MACE-MPA-0 (machine-learned potential) gives Cd2SnZnO4 (Imm2) a volume of 18.3 Å³ per atom. DD-r²SCANH predicts that MgTl₂Cl₂I₂ (I4/mmm, No. 139) (external pressure of 1.5 GPa) has a calculated band gap of 4.51 eV. r²SCAN+D3(BJ) gives ordered In₀.₅Ga₀.₂₅Al₀.₂₅Sb (P3m1, No. 156) a shear modulus (Hill average) of 26.21 GPa, a Young's modulus (Hill average) of 66.85 GPa, an elastic constant C11 of 87.56 GPa, an elastic constant C12 of 34.86 GPa, an elastic constant C13 of 24.21 GPa and an elastic constant C33 of 104.7 GPa. r²SCAN gives Ta₂ZnO₆ (C2, No. 5) ((001) in-plane biaxial strain of -2.4%) a lattice constant a of 9.708 Å, a lattice constant b of 3.757 Å, a lattice constant c of 6.464 Å, a density of 7.948 g/cm³, a mean distance to the nearest neighbour of 1.875 Å and a shortest distance from O to its first shell of neighbours of 1.805 Å. PBEsol gives MgZn3Cd6S2Te8 (P1) a mean electron mass of 0.08 electron masses. r²SCAN predicts that Ca₄Sb₂S (I4/mmm, No. 139) has a volume of 30.9 Å³ per atom. r²SCAN+rVV10 gives PdTeO₃ (P2₁/m, No. 11) an onset of strong absorption (10 per μm) of 2.070 eV, a reflectance at 589 nm of 25.40 %, a refractive index at 589 nm of 2.929, an extinction coefficient at 589 nm of 0.517, a refractive index at 193 nm of 1.931 and an extinction coefficient at 193 nm of 1.369. HSEsol predicts that NiW₃Zr₂ (C2, No. 5) (external pressure of 8 GPa) has a volume of 16.1 Å³ per atom. r²SCAN gives ordered Ti₂MnRh₂AuAl₁.₅Ga₀.₅ (Fmm2, No. 42) a calculated band gap of 0.00 eV. PBEsol gives orthorhombic CaCl2 (Pnnm) a calculated smallest direct gap of 5.399 eV. Measurements on CaCl2 (Pnnm) find a band gap of 10.5 eV (single crystal, XPS and quantum yield). HSE06 predicts that Ni₃CoMgO₈ (R3̄m, No. 166) has a density of states within about 0.4 eV of the Fermi level of 0.358 states/eV per atom. r²SCAN gives FeNi₃ (Pmmm, No. 47) a density of states within about 0.2 eV of the Fermi level of 0.764 states/eV per atom, a mean Fermi velocity of 3.619 10⁵ m/s, a spin polarisation near the Fermi level of -64.30 %, a shear modulus (Hill average) of 94.92 GPa, a Young's modulus (Hill average) of 247.1 GPa and a largest spin moment on one atom of 3.069 μB. When FeNi3 (Pm-3m) is measured, the ordered moment is 2.97 μB (for Fe, neutron diffraction). optB88-vdW predicts that Lu₃Si₅N₉O (Pbcm, No. 57) (remark: doubtful: it includes the strain energy of another functional's geometry) has an energy of formation of -1.70 eV per atom. PET-MAD-S 1.6 (machine-learned potential) gives ordered PbS₀.₄Se₀.₂Te₀.₄ (I4mm, No. 107) a volume of 31.3 Å³ per atom. HSE06 gives Cu₃AsS₄ (P4̄3m, No. 215) (uniaxial [001] strain of +2%) a density of states within about 0.2 eV of the Fermi level of 0.101 states/eV per atom. PBEsol predicts that D03 GaFe₃ has a net moment of 1.48 μB per atom. r²SCAN+D3(BJ) predicts that C₈H₇BrO₂ (P1̄, No. 2) (external pressure of 2 GPa) (remark: doubtful) has a hole mass (harmonic mean over directions) of 2.346 m_e. PET-MAD-S 1.6 (machine-learned potential) predicts that ordered Pt₂AuIn₀.₅Ga₀.₅ (P4/mmm, No. 123) has an energy of formation of -0.34 eV per atom. PBEsol predicts that Cr₁₁Si₅ (Pm3̄m, No. 221) (remark: doubtful) has a density of states within about 0.4 eV of the Fermi level of 0.993 states/eV per atom, a spin polarisation near the Fermi level of -20.91 %, a shear modulus (Hill average) of 71.53 GPa, a Young's modulus (Hill average) of 193.4 GPa, an elastic constant C11 of 269.6 GPa and an elastic constant C12 of 191.7 GPa. PET-OMat-S (machine-learned potential) gives Hg₂PbSTe₂ (Imm2, No. 44) (remark: without LO-TO splitting) a top optical phonon of 188 cm⁻¹. MACE-MPA-0 (machine-learned potential) gives VIr5 (Cmmm) a volume of 14.3 Å³ per atom. HSE06 gives SrN₆ (P2₁/m, No. 11) a calculated band gap of 5.19 eV. HSE06 predicts that Zn₂Ba₂PSbO (Cm, No. 8) (lattice fixed to that of Ba₂Zn₂PAsO) has a mean distance to the nearest neighbour of 2.386 Å and a mean distance from the Sb site to its 3 nearest neighbours of 2.664 Å. r²SCAN gives Sn₃Si₆C (Imm2, No. 44) (under biaxial strain of +1% in the (001) plane, other dimensions fixed) a mean distance to the nearest neighbour of 2.361 Å, a shortest distance from Sn to its first shell of neighbours of 2.320 Å and a longest distance from Sn to its first shell of neighbours of 2.578 Å.